When pyrite platinum dinitride is calculated with DFT (r2SCAN), the bulk modulus is 321 GPa. Experiment gives it a bulk modulus of 372 GPa (X-ray equation of state).

When yttrium oxide carbodiimide [P$\bar{3}$m1, #164] is calculated with DFT (r2SCAN), the bulk modulus is 130 GPa.